Computed values

CuI in C2/m, No. 12; vdW-DF-cx; V/N: 26.6 Å^3/atom; vs measured: CuI (F-43m): volume 27.74 Å³/atom (diffraction)
TcCd2O4 in Pbam, No. 55; r²SCAN; V/N: 12.3 Å^3/atom
Au2BaGe2 in I4/mmm, No. 139; GGA-PBE; V/N: 23.5 Å^3/atom
Li2BeN4H8 in C2, No. 5; HSE; V/N: 7.9 Å^3/atom
P2OSF4 in P2_1/m, No. 11; r2SCAN+rVV10; V/N: 16.5 Å^3/atom
LuLi3I6 in P-31m, No. 162; r2SCAN+rVV10; V/N: 32.3 Å^3/atom
FeNbSb in P6_3mc, No. 186; r²SCAN; V/N: 17.3 Å^3/atom
KLuTe2 in P63/mmc; r2SCAN+rVV10; V/N: 33.8 Å^3/atom